Computed values

* WCdSr₂O₆ (Imm2, no. 44): DFT (PBEsol) (remark: doubtful) electron band mass 2.17 m_e
* Os₂LiK₂O₆ (R3̄, no. 148), -0.8% [0001] uniaxial strain: DFT (PBE) largest on-site spin moment 0.372 Bohr magnetons, total energy per atom referenced to zero strain 0.422 meV/atom, uniaxial stress (+ tensile, − compressive) -0.880 GPa
* Al₃GaIn₂As₆ (Cm, no. 8), (010) biaxial strain, ε = +2%: DFT (PBE) volume 26.2 A^3/atom
* MoTe₂, 2D sheet, +2.4% in-plane biaxial strain: HSE06@PBE theoretical direct gap Eg,dir 1.511 eV
* GaAl4P5 (Imm2): PET-MAD-S 1.6+D3(BJ) (machine-learned potential) lowest ω_opt(Γ) (< 0 if imaginary) 93.46 cm⁻¹
* Co₃Mn (P4/mmm, no. 123): MEAM (force field) volume 11.2 A^3/atom
* Sc₂Sr₂CAs₂ (P6̄m2, no. 187): SevenNet-l3i5 (machine-learned potential) VRH shear modulus G 20.78 GPa, VRH Young's modulus 56.07 GPa, C11 85.60 GPa, C12 60.80 GPa, C13 34.43 GPa, C33 128.7 GPa
* B2 MnNi, 10 GPa: DFT (PBEsol) unit-cell parameter a 2.822 angstrom, mass per unit volume 8.393 g/cm^3, mean nearest-neighbour distance 2.444 angstrom, shortest bond length from Mn to its first coordination sphere 2.444 angstrom, d_max from Mn to its first coordination shell 2.444 angstrom, change in cell volume -4.957 %; vs expt.: MnNi (Pm-3m) at ambient pressure: a = 2.98 Å (diffraction)
* tetragonal BaTiO3 (P4mm), +2.4% biaxial strain in the (100) plane, other dimensions held: PBE+U (remark: doubtful) total energy per atom referenced to zero strain 13.71 meV/atom, average in-plane stress (tensile positive) 6.154 GPa
* Zn2SnGeO6 (R3), +1.5% biaxial strain in the (10-10) plane: SevenNet-0 (machine-learned potential) total energy per atom referenced to zero strain 4.249 meV/atom, average in-plane stress (tensile positive) 4.134 GPa
* H-LaBO₃, -2% [001] uniaxial strain: HSE06 hybrid DFT theoretical E_gap 6.24 eV
* Ag₃PO₄ (P4̄3n, no. 218): DFT (PBEsol) (remark: doubtful: it includes the strain energy of another functional's geometry) formation energy from the elements -1.01 eV atom⁻¹; vs expt.: formation enthalpy = -1005 kJ/mol (298 K)
* antiperovskite CdCNi3 (Pm-3m): r2SCAN+rVV10 N(E) within ~0.2 eV of EF 0.809 states/eV per atom
* Nb₃TaSe₈ (C2/m, no. 12), 5 GPa: DFT (PBEsol) unit-cell parameter a 12.91 angstrom, b 6.662 angstrom, cell length c 5.599 angstrom, mass per unit volume 7.525 g/cm^3, mean nearest-neighbour distance 2.529 angstrom, mean bond length between the Se site and its 3 nearest neighbours 2.534 angstrom
* Mn₂Li₃Na₁₁O₉ (P3, no. 143): PBE+U volume 13.9 A^3/atom
* HgNa₂F₄ (I4/mmm, no. 139), 2 GPa: SevenNet-0 (machine-learned potential) volume 17.3 A^3/atom